Computed values

[hybrid DFT (HSE06)] BaPr2ZnS5 in I4/mcm (remark: 4f levels left out): theoretical minimum direct band gap = 2.09 eV
[DFT (r2SCAN)] L12 zirconium trialuminide: ΔH_f = -0.50 eV per atom [measured: ZrAl3 (D023 tetragonal (tI16), I4/mmm): formation enthalpy -206.4 kJ/mol (298 K, solution calorimetry in liquid Al)]
[r²SCAN+rVV10] tetragonal BaCu2S2: m*_DOS,e = 0.45 m_0, effective electron mass m_n* in the direction of lowest mass = 0.21 m_0, heaviest principal electron mass = 2.59 m_0, energy separation to the next conduction band at the CBM = 1.33 eV, hole density-of-states effective mass = 3.63 m_0, hole effective mass in the lightest direction = 1.08 m_0
[hybrid DFT (HSE06)] orthorhombic Ge3As2S3 in #31: theoretical VBM–CBM gap = 1.01 eV
[r²SCAN+rVV10] trigonal Sr2HgN in #164: total magnetic moment per atom = 0.00 μ_B/atom
[DFT (r2SCAN)] trigonal RbTiIO6 in #149: theoretical VBM–CBM gap = 2.56 eV
[r²SCAN+D4, averaged at 300 K] hexagonal WMo2Te6 in #187: average hole effective mass = 1.04 m_0
[hybrid DFT (HSE06)] K2CdGe2F12 in P-4: theoretical VBM–CBM gap = 7.63 eV